First-principles data

Task: estimate the optB86b-vdW result for Sc<sub>4</sub>InAl<sub>3</sub>N<sub>8</sub> (space group R3m) (remark: doubtful: it includes the strain energy of another functional's geometry).
Answer: E<sub>f</sub> -1.53 eV/atom

Task: estimate the HSE06 hybrid DFT result for TaRuSi (space group Pnma).
Answer: calculated energy gap 0.00 eV
As measured, TaRuSi (Ima2) has a band gap of 0 eV (a metal, no gap).

Task: estimate the r2SCAN meta-GGA result for a Fe-for-Ni substitution (FeNi) in shandite-type Ni<sub>3</sub>In<sub>2</sub>Se<sub>2</sub> (1 in 12).
Answer: electronic DOS in a window of about ±0.4 eV centered on the Fermi energy 0.427 states/eV per atom, spin polarization near the Fermi level -11.66 %, net spin magnetic moment per cell 4.946 μ_B and maximum local spin moment 2.753 μ_B

Q: What does rVV10 give for TaMo3Se8 (space group Pmm2)?
A: The electronic DOS in a window of about ±0.4 eV centered on the Fermi energy is 0.347 states/eV per atom.

Task: estimate the HSE06 hybrid DFT result for HgInPSe (space group R3m).
Answer: E<sub>f</sub> -0.34 eV/atom

Q: What does DD-r²SCANH give for neutral antisite Be on the Mg sublattice (BeMg) in MgBeZn<sub>2</sub>O<sub>4</sub> (space group I-42m) (40-atom cell)?
A: The calculated widest band gap in the vicinity of the Fermi level is 5.107 eV and the calculated E<sub>LUMO</sub> − E<sub>HOMO</sub> is 5.107 eV.

Q: What does DFT (PBEsol) give for the (010) surface of Ge3Se2Te (space group P21/m) (8.1 Å film)?
A: The avg. NN distance r<sub>NN</sub> is 2.602 Å, the film thickness measured between the outermost atomic centers is 6.220 Å and the shortest interatomic distance is 2.522 Å.

Task: estimate the GW (G0W0 from HSE06) result for a neutral Se monovacancy (VSe) in W<sub>3</sub>MoS<sub>6</sub>Se<sub>2</sub> (space group P-6m2) (36-atom cell).
Answer: calculated widest band gap in the vicinity of the Fermi level 0.928 eV and calculated E<sub>LUMO</sub> − E<sub>HOMO</sub> 0.928 eV